Calculated properties

Compound  Space group  Theory  Remark  Enthalpy of formation [eV per atom]  expt.
V$_2$MnCoBi$_2$  R3m, No. 160  PBE  -  0.22  -
Sr$_2$AlNbO$_6$  P4/mmm, No. 123  WC  doubtful: it includes the strain energy of another functional's geometry  -3.05  -
Ba$_3$GeO$_5$  I4/mcm, No. 140  r2SCAN  -  -2.74  -
ZrTa$_2$C$_3$  P$\bar{3}$m1, No. 164  PBEsol  -  -0.79  -
CdMgAsCl  P-6m2  PBE+D3(BJ)  -  -0.66  -
Zr$_3$Si$_5$C$_8$  P$\bar{4}$, No. 81  PBE  doubtful: it includes the strain energy of another functional's geometry  -0.03  -
TiNb$_3$N$_2$  Imm2, No. 44  r2SCAN  -  -1.07  -
ordered CoGe$_{0.25}$Si$_{0.75}$  P2$_1$, No. 4  SevenNet-l3i5 (machine-learned potential)  -  -0.53  -
CoNi$_2$AgAl$_4$  Pmmm, No. 47  PBEsol  -  -0.46  -
Sc$_3$TiN$_4$  Pm$\bar{3}$m, No. 221  PBEsol  -  -2.03  -
Ga3N2Sb  P63mc  SevenNet-l3i5 (machine-learned potential)  -  -0.09  -
AsSbSeTe$_2$  P2$_1$/m, No. 11  SCAN  doubtful: it includes the strain energy of another functional's geometry  -0.09  -
TiCu  P3m1, No. 156  MACE-MPA-0 (machine-learned potential)  -  0.09  TiCu (P4/nmm): formation enthalpy = -22.25 kJ/mol (calorimetry)
Ti$_2$MoN$_3$  P$\bar{3}$m1, No. 164  optB86b-vdW  doubtful: it includes the strain energy of another functional's geometry  -1.43  -
SnGe$_2$  P3m1, No. 156  MACE-MPA-0 (machine-learned potential)  -  0.04  -
Al3AsSb2  P3m1  PBEsol  -  -0.19  -